Simulation summary

crystal	symmetry	system	method	calculated band gap [eV]	experiment
Cs₂AuScI₆	P4/mmm	-	an optimally tuned hybrid with spin-orbit coupling	1.96	-
LiMg₄In	Amm2	-	r2SCAN	0.00	-
GeSi₂O₆	C2	-	HSE06	6.82	-
Ba2TiSi2O8	P4bm	-	DD-RSH-CAM with spin-orbit coupling	8.39	-
KIF₆	R-3	-	r2SCAN+rVV10	4.15	-
Ba₂Ag₂Te₃	R-3m	-	DD-RSH-CAM with spin-orbit coupling	2.04	-
Th₂AsON	P3m1	-	HSE06	1.50	-
KBe₄As₃	P4/mmm	-	r2SCAN	0.81	-
NaInTi₂O₆	Pmc2₁	-	HSE06	4.45	-
SnClF	Pnma	-	DD-r2SCANH with spin-orbit coupling	5.21	-
CaLu₂Se₄	R-3m	-	HSE06+D3	2.34	-
thortveitite-type In₂Ge₂O₇	C2/m	-	an optimally tuned hybrid with spin-orbit coupling	5.11	band gap = 4.43 eV
CuBS2	I-42d	-	r2SCAN	1.95	band gap = 3.61 eV (powder, UV-Vis diffuse reflectance)
Ba₆N₃HI₂	P-3m1	-	G0W0 with spin-orbit coupling	2.07	-
orthorhombic Ca₂Si	-	-	HSE06	0.72	band gap = 0.9 eV (298 K, from conductivity slope or optical absorption edge, not stated which)
CaMg2Sb2	P-3m1	-	DD-r2SCANH with spin-orbit coupling	1.44	-
ThOsP	I4₁md	-	r2SCAN	0.00	-
Rb₂CuRhCl₆	P-3m1	-	HSE06	1.81	-
wurtzite-derived Mg₂SbN₃	Cmc2₁	-	an optimally tuned hybrid with spin-orbit coupling	3.21	-
CaTe₄O₁₂	Im-3	NSP calculation	r2SCAN	0.00	-
BiI₂Br	Immm	-	HSE06	1.76	-
NaNbOCl4	C2	-	r2SCAN+rVV10	2.73	-
KGeSiH	P3m1	-	HSE06	1.60	-
K2PdF4	C2/m	-	rev-vdW-DF2	2.00	-